PET-OMat-S (machine-learned potential) run on Cu2InAl3 (Fmm2), +1.5% shear strain between [001] and [010] finished: energy relative to the unstrained cell = 0.215 meV/atom, shear stress = 0.311 GPa
DFT (PBE) run on Hf₄ZrN₅ (R3̄m, #166), -0.5% (0001) biaxial strain finished: volume = 11.7 Å³/atom
PBE+D3(BJ) run on MoWP₂Br₂ (P6̄m2, #187) finished: lattice constant a = 3.198 Å, lattice constant c = 12.19 Å, density = 7.714 g/cm³, mean distance to the nearest neighbour = 2.539 Å
DFT-LDA run on ZrNb5C6 (R32), at 3 GPa finished: calculated band gap = 0.00 eV
SCAN run on Ta₃GeSn₂ (P3m1, #156) finished: volume = 22.3 Å³/atom
DFT-LDA run on NbMoRuCo (Pmmm), +1% biaxial strain in the (100) plane finished: volume = 13.9 Å³/atom
DFT (PBEsol) run on Zr6CoZn (Pm-3) finished: volume = 19.2 Å³/atom
DFT (PBEsol) run on Fe₆PtNi (P4/mmm, #123), -2.25% (110) biaxial strain finished: lattice constant a = 3.928 Å, lattice constant c = 6.045 Å, density = 10.50 g/cm³, mean distance to the nearest neighbour = 2.455 Å, shortest distance from Ni to its first shell of neighbours = 2.432 Å, longest distance from Ni to its first shell of neighbours = 2.432 Å
AM05 run on TiW₃Al₂C₂ (P3̄m1, #164), P3̄m1-type order, 0% pairs of dissimilar atoms finished: density of states within about 0.4 eV of the Fermi level = 0.491 states/eV per atom
SevenNet-l3i5 (machine-learned potential) run on hexagonal close-packed Al, -1.6% (0001) biaxial strain finished: volume = 16.3 Å³/atom; vs measured: unstrained Al (Fm-3m): volume 16.41 Å³/atom (diffraction)
HSE06@PBE run on orthorhombic BaI₂ (Pnma, #62) finished: calculated smallest direct gap = 4.191 eV
DFT (PBEsol) run on WVSe₄ (P2₁/c, #14), antiferromagnetic order between adjacent (001) planes finished: density of states within about 0.4 eV of the Fermi level = 0.687 states/eV per atom, largest spin moment on one atom = 0.710 μB, energy relative to the ferromagnetic start = 38.06 meV per V atom
PBE+U run on PbMgS₂ (P3m1, #156) finished: hole mass (harmonic mean over directions) = 0.681 m_e
rigid-ion Morse (force field) run on SnGe₂SiO₈ (P2/m, #10), +0.5% (001) biaxial strain finished: volume = 9.8 Å³/atom
DFT-LDA run on rock-salt TiN (Fm3̄m, #225), +3% axial strain in the [001] direction finished: volume = 9.3 Å³/atom; vs measured: unstrained TiN (Fm-3m): volume 9.49 Å³/atom (diffraction)
DFT (PBEsol) run on tetragonal ZrO₂, +2% (110) biaxial strain finished: static dielectric constant = 85.3; vs measured: unstrained ZrO2 (tetragonal, P42/nmc): static permittivity 26 (ceramic, 298 K, at 100 kHz)
HSE06@PBE run on La₄ZrSi₂O₁₂ (R3̄, #148), -2.4% (0001) biaxial strain finished: calculated band gap = 6.11 eV
DFT (PBEsol) run on ZnS (P6₃mc, #186), +1.5% axial strain in the [0001] direction finished: energy relative to the unstrained cell = 1.451 meV/atom, uniaxial stress, positive in tension = 1.813 GPa
DFT (PBE) run on Sc₃AlN (Pm3̄m, #221) finished: Poisson's ratio (Hill average) = 0.188, longitudinal speed of sound in a polycrystal = 8.136 km/s, transverse speed of sound in a polycrystal = 5.043 km/s, elastic Debye temperature = 640.5 K
SevenNet-0 (machine-learned potential) run on InAgO (P4/mmm) (remark: doubtful: it relaxed to a cell whose proportions differ from the given one's by over 8%) finished: lowest optical phonon at the zone centre (negative if imaginary) = -44.81 cm⁻¹
DFT (PBEsol) run on KMnS₂ (C2/c, #15), uniaxial strain ∥ [100]: +1.6%, transverse dimensions constant finished: largest spin moment on one atom = 1.684 μB
DFT (PBE) run on CaGaAlTe₄ (I222, #23) finished: volume = 32.0 Å³/atom
r2SCAN meta-GGA run on B11 ZrAg (P4/nmm, #129), (100) plane strained biaxially by -1.5%, remaining dimensions unchanged (remark: without LO-TO splitting) finished: highest zone-center phonon frequency = 221 cm-1
Vashishta (force field) run on β-quartz SiO₂ finished: volume = 13.3 Å³/atom; vs measured: volume 13.23 Å³/atom (diffraction)